Calculated properties

1. Co5 Cr1 (space group No. 123): DFT-r2SCAN energy of formation 0.1 eV/atom
2. hafnon (hafnium(IV) silicate), at p = 5 GPa: PET-OMAD-S (machine-learned potential) volume 10 Å³/atom; vs measured: HfSiO4 (I41/amd) at ambient pressure: volume = 10.73 Å³/atom (diffraction)